{"formula": "beta-tin Si", "sg": "I41/amd", "xc": "CHGNet 0.3.0 (machine-learned potential)", "cell volume per atom [A^3/atom]": 15.3, "experiment": "Si (Fd-3m): volume 20.02 Å³/atom (diffraction)"}
{"formula": "ordered Sc0.5Al0.5N", "sg": "P4/mmm", "case": "uniaxial [110] strain of +1.2%", "xc": "mBJ", "hole effective mass mh* harmonically averaged over directions [m_0]": 0.383}
{"formula": "kotulskite (PdTe)", "sg": "P63/mmc", "xc": "PBEsol", "elastic-constant Debye temperature TD [K]": 195.9, "experiment": "Debye temperature 213 K (NiAs-type hexagonal, single crystal, calorimetric, low-temperature specific heat)"}
{"formula": "TiRu3Ta2", "sg": "P-3m1", "xc": "MACE-MPA-0 (machine-learned potential)", "wavenumber of the lowest-lying optical phonon at the Brillouin zone centre (negative if imaginary) [cm⁻¹]": 102.2}
{"formula": "cubic TiC", "xc": "LDA", "cell volume per atom [A^3/atom]": 9.7, "experiment": "volume 10.13 Å³/atom (diffraction)"}
{"formula": "akimotoite (MgSiO3)", "sg": "R-3", "case": "at 12 GPa", "xc": "GLLB-SC", "hole effective mass mh* harmonically averaged over directions [m_0]": 2.636}
{"formula": "WSiN2", "sg": "P3m1", "xc": "r²SCAN+SOC", "cell volume per atom [A^3/atom]": 10.4}
{"formula": "VNbCB", "sg": "R3m", "xc": "PBEsol", "⟨ρλ⟩ (orientational average) [10⁻¹⁶ Ω m²]": 10.92, "basal-plane resistivity scaling figure of merit (ρ0λ) [10⁻¹⁶ Ω m²]": 11.11, "product of resistivity and electron mean free path along the c direction [10⁻¹⁶ Ω m²]": 10.55, "Poisson's ratio (Hill)": 0.245, "polycrystalline longitudinal sound velocity [km s⁻¹]": 8.693, "polycrystalline shear wave velocity [km s⁻¹]": 5.051}
{"formula": "TaMoC2", "sg": "P-3m1", "xc": "PBEsol", "D(E) averaged from about 0.2 eV below to about 0.2 eV above EF [states/eV per atom]": 0.563, "mean magnitude of the group velocity on the Fermi surface [10⁵ m/s]": 3.936, "VRH shear modulus G [GPa]": 205.2, "E_Hill [GPa]": 511.4, "C11 [GPa]": 542.9, "C12 [GPa]": 149.6}
{"formula": "ScInAlN3", "sg": "P3m1", "case": "+3% [0001] uniaxial strain, lateral dimensions fixed", "xc": "PBEsol", "nearest-neighbor distance averaged over all atoms [Å]": 2.189, "minimum first-shell coordination distance d_min of In [Å]": 2.295, "maximum first-shell bond length around indium [Å]": 2.332}
{"formula": "zinc-blende ZnTe", "xc": "vdW-DF-cx", "cell volume per atom [A^3/atom]": 29.2, "experiment": "volume 28.08 Å³/atom (diffraction)"}
{"formula": "TiHfCN", "sg": "P3m1", "xc": "revPBE", "D(E) averaged from about 0.2 eV below to about 0.2 eV above EF [states/eV per atom]": 0.385, "mean magnitude of the group velocity on the Fermi surface [10⁵ m/s]": 4.112}
{"formula": "InB3P4", "sg": "I-42m", "xc": "LDA", "theoretical energy gap [eV]": 0.57}
{"formula": "rock-salt TiN", "xc": "r2SCAN", "E_form [eV atom⁻¹]": -1.95, "experiment": "formation enthalpy -336.6 kJ/mol (face-centred cubic, 298 K)"}
{"formula": "L12 Zr3Al", "case": "external pressure of 8 GPa", "xc": "LDA", "cell volume per atom [A^3/atom]": 18.5, "experiment": "Zr3Al (Pm-3m) at ambient pressure: volume 21.18 Å³/atom (diffraction)"}
{"formula": "RhAl3", "sg": "P-6m2", "xc": "PET-OMAD-S (machine-learned potential)", "C44 [GPa]": 31.75, "Poisson's ratio (Hill)": 0.318, "polycrystalline longitudinal sound velocity [km s⁻¹]": 5.522, "polycrystalline shear wave velocity [km s⁻¹]": 2.851, "elastic-constant Debye temperature TD [K]": 383.6}
{"formula": "vacancy-ordered double perovskite Cs2SnCl6", "case": "biaxially strained by +0.5% in the (001) plane", "xc": "GLLB-SC", "remark": "doubtful", "hole effective mass mh* harmonically averaged over directions [m_0]": 2.277}
{"formula": "hexagonal CdSe", "case": "external pressure of 1 GPa", "xc": "revPBE", "average electron effective mass [m_0]": 0.07, "experiment": "CdSe (P63mc) at ambient pressure: electron mass 0.13 m_e (mean value)"}
{"formula": "B2 KI", "xc": "SCAN", "hole effective mass mh* harmonically averaged over directions [m_0]": 0.829}
{"formula": "LiGaGe", "sg": "P63mc", "xc": "r2SCAN", "remark": "doubtful", "D(E) averaged from about 0.2 eV below to about 0.2 eV above EF [states/eV per atom]": 0.025}
{"formula": "wurtzite GaN", "case": "biaxially strained by -2.25% in the (0001) plane", "xc": "GW (G0W0@PBE)", "theoretical energy gap [eV]": 3.23, "experiment": "unstrained GaN (P63mc): band gap 3.39 eV (bulk)"}
{"formula": "Mo2N", "sg": "P42/mnm", "xc": "PBEsol", "cell volume per atom [A^3/atom]": 12.2, "experiment": "Mo2N (I41/amd): volume 11.76 Å³/atom (diffraction)"}
{"formula": "Mg2TiSnO6", "sg": "R3", "xc": "PBE", "E_form [eV atom⁻¹]": -2.48}
{"formula": "CaMg2Bi2", "sg": "P-3m1", "case": "at 2 GPa", "xc": "HSE06@PBE", "theoretical smallest direct gap [eV]": 1.363}
{"formula": "BN", "sg": "F-43m", "case": "external pressure of 8 GPa", "xc": "non-SCC DFTB (tight binding)", "theoretical energy gap [eV]": 9.18, "experiment": "BN (cubic (zincblende), F-43m) at ambient pressure: band gap 6.0 eV (indirect)"}
{"formula": "AuPd2In", "sg": "P-3m1", "xc": "PBE", "D(E) averaged from about 0.2 eV below to about 0.2 eV above EF [states/eV per atom]": 0.437}
{"formula": "cubic BAs", "case": "external pressure of 5 GPa", "xc": "PET-OMat-S (machine-learned potential)", "Tr(κL)/3 at 300 K [W/mK]": 1098, "Tr(κL)/3 at 300 K with zero isotopic mass variance [W/mK]": 1239, "experiment": "BAs (F-43m) at ambient pressure: thermal conductivity 1000 W/(m K)"}
{"formula": "CuAuSn", "sg": "I4/mmm", "xc": "PET-OMAD-S (machine-learned potential)", "C44 [GPa]": 30.17, "Poisson's ratio (Hill)": 0.367, "polycrystalline longitudinal sound velocity [km s⁻¹]": 3.461, "polycrystalline shear wave velocity [km s⁻¹]": 1.588, "elastic-constant Debye temperature TD [K]": 204.5}
{"formula": "Ba2AsCl", "sg": "R-3m", "xc": "r2SCAN", "cell volume per atom [A^3/atom]": 36.7}
{"formula": "Os2Al3", "sg": "I4/mmm", "xc": "r2SCAN", "D(E) averaged from about 0.2 eV below to about 0.2 eV above EF [states/eV per atom]": 0.332, "ħω_p (directional average) [eV]": 4.412, "in-plane Drude plasma frequency [eV]": 5.083, "c-axis Drude plasma frequency [eV]": 2.595, "⟨ρλ⟩ (orientational average) [10⁻¹⁶ Ω m²]": 16.03, "basal-plane resistivity scaling figure of merit (ρ0λ) [10⁻¹⁶ Ω m²]": 12.37}
{"formula": "GeC", "sg": "R-3m", "case": "biaxially strained by -2.4% in the (0001) plane", "xc": "PBEsol", "bulk modulus [GPa]": 196}
{"formula": "La3ScP4", "sg": "Pm-3m", "xc": "PBEsol", "VRH shear modulus G [GPa]": 47.03, "E_Hill [GPa]": 117.8, "highest zone-center phonon frequency of the computed cell [cm⁻¹]": 259.0, "Poisson's ratio (Hill)": 0.253, "polycrystalline longitudinal sound velocity [km s⁻¹]": 5.391, "polycrystalline shear wave velocity [km s⁻¹]": 3.099}